- Pt₃In₂ in P6₃/mmc, Ni substituting for Pt, substituted fraction x = 1/24: r2SCAN DOS within ~0.4 eV of E_F 0.221 states/eV per atom
- Ba₂Al in I4/mmm, Hg substituting for Al, substituted fraction x = 1/9: optB88-vdW (remark: doubtful: it includes the strain energy of another functional's geometry) energy of substitution -0.90 eV
- auricupride (AuCu₃): HSE06 (remark: doubtful: it includes the strain energy of another functional's geometry) E_f -0.07 eV atom⁻¹ [expt.: formation enthalpy = -29 kJ/mol, or -0.074 eV/atom (320 K)]
- Zr₄Co₃NiBi₄ in P-43m: PBEsol V/N 19.4 A^3/atom
- Li₃SbO₄ (110) in P2/c, 7.6 Å slab: r2SCAN ionization potential 4.74 eV
- Hf₂ZnC (11-20) in R-3m, 8.1 Å slab: r2SCAN DOS within ~0.2 eV of E_F 0.680 states/eV per atom
- TiSn4S10 in P-3m1: HSE06+D3(BJ) calculated largest gap near E_F 1.240 eV, calculated highest occupied to lowest unoccupied eigenvalue gap 1.240 eV
- Sc₆Au₅Ag, thin film exposing the (010) face, roughly 7 Å in thickness, a {110} face of the cubic parent, outermost gold substituted with lithium: mBEEF DOS within ~0.2 eV of E_F 1.291 states/eV per atom